{"formula": "1T-zirconium(IV) telluride", "sg": "P-3m1, #164", "xc": "r2SCAN+D4", "formation energy [eV per atom]": -1.06, "lab value": "formation enthalpy -294.1 kJ/mol (powder, 298.15 K, fluorine combustion calorimetry)"}
{"formula": "Bi13O20", "sg": "P23, #195", "xc": "r2SCAN meta-GGA", "formation energy [eV per atom]": -1.25}
{"formula": "MgSnTe2", "sg": "P4/mmm", "xc": "r2SCAN+rVV10", "formation energy [eV per atom]": -0.60}
{"formula": "AsCdSb", "sg": "I2_12_12_1, #24", "xc": "r2SCANh", "formation energy [eV per atom]": -0.12}